Benchmark for β-Rb2CO3 (Pnma)

Volume: measured: 19.13 Å³/atom (diffraction) | calculated: r2SCAN 18.52 Å³/atom